2H-carborundum (P6_3mc, No. 186), started as wurtzite; SevenNet-l3i5 (machine-learned potential); volume: 10.5 Å3/atom; vs experimental value: volume 10.34 Å³/atom (diffraction)
Pt7IrSi8 (Pm, No. 6), -3% biaxial strain in the (100) plane; DFT (r2SCAN); volume: 14.5 Å3/atom
Zn2SSe (Cm); DFT (PBEsol); volume: 20.8 Å3/atom
Sn3SSeTe (I4mm, No. 107); CHGNet 0.3.0 (machine-learned potential); volume: 29.1 Å3/atom
Li6SiWTe8 (P-42m), +0.8% biaxial strain in the (001) plane; r2SCAN+rVV10; volume: 34.1 Å3/atom
L12 Ir3Ta; DFT (LDA); volume: 14.3 Å3/atom; vs experimental value: volume 14.67 Å³/atom (diffraction)
In2GeSiO7 (Cm); DFT (PBEsol); volume: 12.4 Å3/atom
LiCs2SbCl6 (P4/mmm, No. 123), P4/mmm order with 33% unlike pairs; PET-OMat-S+D3(BJ) (machine-learned potential); volume: 30.1 Å3/atom